First-principles data

Calculations on AgNi₈In₃ (R3m) (+1% biaxial strain in the (10-10) plane) with r²SCAN yield a cell length c of 23.93 Å, a ρ of 9.492 g cm⁻³, an average nearest-neighbor distance of 2.526 Å, a shortest Ni–neighbor distance in the first coordination shell of 2.390 Å, a maximum first-shell Ni–neighbour separation r_max of 2.459 Å and an out-of-plane strain ε_⊥ for the (101̄0) orientation of -1.154 %. Calculations on ErAgTe2 (P-421m) (at 2 GPa) with PBEsol (remark: doubtful) yield a cell length c of 4.642 Å. Calculations on CoMn (P3m1) (-1.2% biaxial strain in the (10-10) plane) with PBEsol yield a cell length c of 7.788 Å, a ρ of 9.425 g cm⁻³, an average nearest-neighbor distance of 2.394 Å, a shortest Mn–neighbor distance in the first coordination shell of 2.383 Å, a maximum first-shell Mn–neighbour separation r_max of 2.452 Å and an out-of-plane strain ε_⊥ for the (101̄0) orientation of 0.860 %. Calculations on NbIr (P4/mmm) (-0.8% biaxial strain in the (100) plane) with r²SCAN yield a cell length c of 3.844 Å, a ρ of 15.07 g cm⁻³, an average nearest-neighbor distance of 2.789 Å, a shortest Nb–neighbor distance in the first coordination shell of 2.789 Å, a maximum first-shell Nb–neighbour separation r_max of 2.879 Å and an out-of-plane strain ε_⊥ for the (100) orientation of 0.669 %. When unstrained NbIr (L1_0, P4/mmm) is measured, the density is 15.2 g/cm³. When unstrained NbIr (P4/mmm) is measured, a = 2.848, c = 3.863 Å (diffraction).